Mo$_{3}$N$_{2}$ (space group Immm), (150) face | r²SCAN+rVV10 | surface energy σ: 2.3 J/m2
BaSrZnTeO6 (space group F-43m) | DFT (r2SCAN) | mass density: 6.54 g/cm^3 | decomposition energy (negative if stable): 24 meV atom⁻¹ | cohesive energy: 4.66 eV/atom
CsYZnTe$_{3}$ (space group Cmcm), (010) face | RPBE (remark: relaxed again to a volume 9% larger than its try's) | RPBE-calculated hydrogen adsorption energy ΔE_H*: 1.61 eV
PdRh2Te6 (space group C2/m) | r²SCAN+rVV10 | Wulff-averaged surface energy: 0.65 J/m2 | proportion of the equilibrium particle surface occupied by the dominant facet type: 40 % | flatness of the equilibrium crystal shape: 2.054 | crystal elongation from the Wulff construction: 1.04 | sphericity (Wulff construction): 0.84 | nanoparticle formation energy (size 5 nm): -0.282 eV/atom
Cs$_{2}$CaF$_{4}$ (space group I4/mmm) | DFT (r2SCAN) | mass density: 4.23 g/cm^3 | decomposition energy (negative if stable): -2 meV atom⁻¹ | cohesive energy: 4.48 eV/atom
BaSr$_{3}$Ti$_{4}$O$_{12}$ (space group I4mm), (110) face | DFT (r2SCAN) | surface energy σ: 1.3 J/m2
Ni$_{5}$O$_{8}$ (space group R$\bar{3}$m), (0001) face, on: cation | r²SCAN+U | adsorption energy of H$_{2}$O at a cation site: -1.57 eV | adsorption energy of NH$_{3}$ at a cation site: -1.89 eV | adsorption energy difference (H$_{2}$O minus NH$_{3}$) at a metal or metalloid cation site: 0.32 eV
BaCu$_{2}$O$_{2}$ (space group I4$_{1}$/amd) | r²SCAN+U | atomic volume: 16 Å³/atom [experiment: volume = 16.48 Å³/atom (diffraction)]